{"compound": "9R-BaGeO3", "space_group": "R-3m", "method": "r²SCAN", "cell volume per atom [Å³/atom]": 13.1}
{"compound": "ScNbF8", "space_group": "#38", "method": "WC", "remark": "doubtful: it includes the strain energy of another functional's geometry", "E_form [eV atom⁻¹]": -3.36}
{"compound": "Fe3B (triiron boride)", "space_group": "#62", "system": "under biaxial strain of +2% in the (010) plane", "method": "HISS", "calculated Eg [eV]": 0.00}
{"compound": "InTe2", "space_group": "P-3m1", "system": "+1% biaxial strain in the (10-10) plane", "method": "PBEsol", "cell volume per atom [Å³/atom]": 29.7}
{"compound": "Zr3Co2Cu", "space_group": "#123", "system": "under biaxial strain of +1% in the (001) plane", "method": "r²SCAN", "density of electronic states g(E) within roughly 0.2 eV on either side of the Fermi level [states/eV per atom]": 0.887, "energy relative to the unstrained structure [meV/atom]": 1.639, "direction-averaged in-plane stress σip (positive for tension) [GPa]": 2.087}
{"compound": "Al3PAsSb", "space_group": "#156", "method": "HSEsol", "calculated smallest direct gap [eV]": 1.217}
{"compound": "SbAl2NAs2", "space_group": "Imm2", "method": "LDA", "density of electronic states g(E) within roughly 0.2 eV on either side of the Fermi level [states/eV per atom]": 0.297}
{"compound": "BaCuAlH6", "space_group": "F-43m", "method": "LDA", "density of electronic states g(E) within roughly 0.2 eV on either side of the Fermi level [states/eV per atom]": 0.082}
{"compound": "Fe3InSn2", "space_group": "P6/mmm", "method": "PBEsol", "remark": "not the ground state", "E_form [eV atom⁻¹]": -0.04}
{"compound": "dhcp palladium", "space_group": "#194", "method": "PBEsol", "density of electronic states g(E) within roughly 0.2 eV on either side of the Fermi level [states/eV per atom]": 2.155, "Fermi velocity averaged over the Fermi surface [10⁵ m/s]": 2.387, "G_Hill [GPa]": 48.80, "VRH-averaged elastic modulus E [GPa]": 135.7, "stiffness matrix element C11 [GPa]": 279.2, "stiffness matrix element C12 [GPa]": 190.2, "experimental value": "Pd (Fm-3m): shear modulus 44.1 GPa (polycrystal, 293 K), Young's modulus 123 GPa (polycrystal, conventional grain size)"}
{"compound": "Ca2Li4Zn3Ga", "space_group": "#115", "method": "MACE-MPA-0 (machine-learned potential)", "stiffness matrix element C44 [GPa]": 15.32, "Poisson's ratio (Hill)": 0.336, "longitudinal acoustic velocity (polycrystalline average) [km/s]": 3.735, "polycrystalline shear wave velocity [km/s]": 1.858, "elastic-constant Debye temperature TD [K]": 226.1}
{"compound": "Cu2CdSnS4 (copper cadmium tin sulphide)", "space_group": "#42", "method": "TPSSh", "calculated Eg [eV]": 0.74, "experimental value": "Cu2CdSnS4 (tetragonal, I-42m): band gap 1.38 eV"}
{"compound": "BaNiGe3", "space_group": "#107", "method": "r²SCAN", "density of electronic states g(E) within roughly 0.2 eV on either side of the Fermi level [states/eV per atom]": 0.350}
{"compound": "Nb3WO6", "space_group": "#146", "method": "mBEEF", "density of electronic states g(E) within roughly 0.2 eV on either side of the Fermi level [states/eV per atom]": 0.668}
{"compound": "Ni4CuAgIn6", "space_group": "P2/m", "method": "PBEsol", "cell volume per atom [Å³/atom]": 17.8}
{"compound": "SnSi4O9", "space_group": "C2", "system": "at 6 GPa", "method": "PBEsol", "cell volume per atom [Å³/atom]": 10.6}
{"compound": "KSrBi", "space_group": "#129", "method": "r²SCAN", "E_form [eV atom⁻¹]": -0.85}
{"compound": "Mn2Fe5Pt3", "space_group": "P2/m", "method": "PBEsol", "remark": "doubtful", "crystallographic density Dx [g/cc]": 13.05, "average distance from each atom to its closest neighbor [Å]": 2.514, "unit cell dimension a [Å]": 4.496, "b lattice parameter [Å]": 2.615, "c lattice constant [Å]": 10.64, "angle β between the conventional lattice vectors a and c [degrees]": 97.98}
{"compound": "NbCr5", "space_group": "#65", "method": "PET-OMat-S (machine-learned potential)", "lowest zone-center optical phonon frequency (negative if imaginary) [cm⁻¹]": 151.8}
{"compound": "ordered Mg0.2Cd0.6Zn0.2S0.6Se0.4", "space_group": "#8", "system": "ordering with Cm symmetry, 42% of pairs unlike", "method": "PBEsol", "remark": "doubtful: it relaxed to a cell whose proportions differ from the given one's by over 8%", "energy difference ΔE with respect to the Cm arrangement having 37% dissimilar-atom pairs [meV/atom]": -11.65}
{"compound": "DyCo3B2", "space_group": "P6/mmm", "method": "OFR2", "net spin moment [Bohr magnetons per atom]": 0.82, "experimental value": "saturation moment per atom 1.573 μB (magnetization at 4.2 K up to 7 T)"}
{"compound": "Hf2Mn3Co", "space_group": "#166", "method": "PBEsol", "unit cell dimension a [Å]": 4.745, "c lattice constant [Å]": 12.31, "crystallographic density Dx [g/cc]": 12.05, "average distance from each atom to its closest neighbor [Å]": 2.528}
{"compound": "MgZrHg", "space_group": "#129", "system": "same cell size and shape as MgZrZn", "method": "PET-MAD-S 1.6 (machine-learned potential)", "remark": "doubtful: it relaxed to a cell whose proportions differ from the given one's by over 8%", "G_Hill [GPa]": 26.39, "VRH-averaged elastic modulus E [GPa]": 72.66, "stiffness matrix element C11 [GPa]": 126.9, "stiffness matrix element C12 [GPa]": 69.15, "stiffness matrix element C13 [GPa]": 97.66, "stiffness matrix element C33 [GPa]": 105.2}
{"compound": "TiVWCo9", "space_group": "#160", "system": "under biaxial strain of -1.2% in the (11-20) plane", "method": "PBEsol", "density of electronic states g(E) within roughly 0.4 eV on either side of the Fermi level [states/eV per atom]": 1.083, "energy relative to the unstrained structure [meV/atom]": 5.357, "direction-averaged in-plane stress σip (positive for tension) [GPa]": -6.670}